DFT results

hexagonal Ni3GaAl2 in P6/mmm, #191 was studied in r2SCAN, where its net magnetization equals 0.0 μ_B/atom.
Within r2SCAN+rVV10, rhombohedral Rb4NaBi2 in R-3m, #166 is found to have a net magnetization of 0.0 μ_B/atom.
Within r2SCAN+rVV10, HoAgSb2 in P4/nmm is found to have an E_f of -0.7 eV atom⁻¹.
Ba2CaMoO6 in Fm-3m was studied in HSE06, where its calculated minimum direct band gap equals 3.53 eV.
orthorhombic ZnGa in Pnma, #62 was studied in r2SCAN, where its E_f equals 0.1 eV atom⁻¹.
Within r2SCAN, tetragonal Li4Zn3Ge in P-4m2, #115 is found to have a density of 4.37 g/cc, a formation energy ΔE_cp relative to the most competing phases of 5 meV atom⁻¹, an atomization energy per atom of 2.12 eV atom⁻¹ and a density of states at the Fermi level of 0.20 per eV per atom.
Within HSE06, Pb2PaO4Cl in P4/mmm is found to have a calculated minimum direct band gap of 3.43 eV.
rhombohedral Li4ZnSi2 in R-3m, #166 (wavelength: 633, thickness: 10) was studied in r2SCAN+rVV10, from the optical spectrum, where its plasma frequency of the Drude term equals 3.16 eV.
Within r2SCAN, MgNbB4 in Immm is found to have a resistivity ρ at 300 K of 10 μΩ cm.
cubic Li3VS4 in P-43m, #215 was studied in r2SCAN, where its highest piezoelectric coupling k² for thickness-longitudinal vibration equals 0.1 %, its maximum longitudinal piezoelectric strain coefficient equals 3.8 pC/N, its maximum longitudinal piezoelectric stress coefficient equals 0.03 C m⁻², its maximum effective transverse piezoelectric coefficient e31,f equals 0.04 C m⁻², its largest g_33 over all crystal orientations equals 107.5 mV m/N and its max. harvester FoM e31,f²/ε equals 0.0 GPa.
tetragonal Li2BaSnSe4 in I-42m, #121 was studied in the Bethe-Salpeter equation (on r2SCAN's bands), where its S_1 exciton binding energy (BSE) equals 0.199 eV and its splitting between the lowest singlet and the first non-dark singlet equals 199 meV.
In experiments on WO3 (P6/mmm), the volume is 14.99 Å³/atom (diffraction). hexagonal WO3 in P6/mmm, #191 was studied in r2SCAN+U, where its volume equals 15 A^3/atom.